{"compound": "cubic RuRh₃", "space_group": "Pm3̄m", "method": "PET-OMAD-S (machine-learned potential)", "cell volume per atom [Å³ per atom]": 13}
{"compound": "cubic MgTiRhIn", "space_group": "F4̄3m", "method": "hybrid DFT (HSE06)", "cell volume per atom [Å³ per atom]": 16}
{"compound": "trigonal CsNaCd₂Sb₂", "space_group": "P3̄m1", "method": "WC", "cell volume per atom [Å³ per atom]": 31}
{"compound": "A15 Mo3Pt", "space_group": "Pm-3n", "method": "r2SCAN-L", "cell volume per atom [Å³ per atom]": 16, "lab value": "volume = 15.50 Å³/atom (diffraction)"}
{"compound": "orthorhombic TaW₃B₄", "space_group": "Pmm2", "method": "DFT (PBEsol)", "cell volume per atom [Å³ per atom]": 10}
{"compound": "tetragonal Sc₂IrAg", "space_group": "P4/mmm", "method": "MACE-MPA-0 (machine-learned potential)", "cell volume per atom [Å³ per atom]": 18}
{"compound": "NiSbO2", "space_group": "C2221", "method": "MACE-MPA-0 (machine-learned potential)", "remark": "doubtful: it relaxed to a cell whose proportions differ from the given one's by over 8%", "cell volume per atom [Å³ per atom]": 16}
{"compound": "RuCoNiAl3", "space_group": "P4mm", "system": "+2% biaxial strain in the (110) plane", "method": "DFT (r2SCAN)", "cell volume per atom [Å³ per atom]": 13}
{"compound": "Cd5ZnSe2S2Te2", "space_group": "Cm", "method": "DFT (PBEsol)", "cell volume per atom [Å³ per atom]": 28}
{"compound": "cubic Mg₂NiPd", "space_group": "Fm3̄m", "method": "SCAN+rVV10", "cell volume per atom [Å³ per atom]": 14}
{"compound": "cubic Rb₃WS₄", "space_group": "I4̄3m", "method": "DFT (PBEsol)", "cell volume per atom [Å³ per atom]": 31}
{"compound": "hexagonal Al₅C₃N", "space_group": "P6₃mc", "system": "+2% biaxial strain parallel to (0001)", "method": "DFT (PBEsol)", "cell volume per atom [Å³ per atom]": 12, "lab value": "unstrained Al5C3N (P63mc): volume = 11.22 Å³/atom (diffraction)"}
{"compound": "rhombohedral LiAgTa₂O₆", "space_group": "R3", "method": "DFT (LDA)", "cell volume per atom [Å³ per atom]": 11}
{"compound": "triclinic In₃Ga₂AlP₂As₄", "space_group": "P1", "method": "DFT (PBEsol)", "cell volume per atom [Å³ per atom]": 24}
{"compound": "tetragonal MgCdZn₂Te₄", "space_group": "I4̄2m", "method": "DFT (PBEsol)", "cell volume per atom [Å³ per atom]": 31}
{"compound": "chalcopyrite cadmium silicon diarsenide", "method": "PET-MAD-S 1.6 (machine-learned potential)", "cell volume per atom [Å³ per atom]": 24}